Computed values

- RbCuMg3Te4 (Pm, monoclinic): HSEsol, of the electrons alone, at long wavelengths optical birefringence 0.304, refraction index 2.107
- alpha-Na2Si2O5: r2SCAN, of the electrons alone, at long wavelengths optical birefringence 0.008, refraction index 1.505; vs measured: refractive index 1.51 (orthorhombic, at 589 nm, higher of two listed indices)
- Li2CaGe2Te4 (R-3m, rhombohedral): r2SCAN, of the electrons alone, at long wavelengths optical birefringence 0.564, refraction index 3.397
- CdP2 (Pna21): r2SCANh, of the electrons alone, at long wavelengths optical birefringence 0.126, refraction index 2.862; vs measured: CdP2 (P43212): refractive index 3.281 (single crystal, at 632.8 nm, along c, 293 K)